Computed values

Compound & Space group & expt. & Method & Volume [Å³/atom] \\
\hline
tungsten & - & volume = 15.85 Å³/atom (298 K, diffraction) & r²SCAN & 16 \\
BaPdTe (barium palladium telluride) & I4$_{1}$md & - & GGA-PBEsol & 28 \\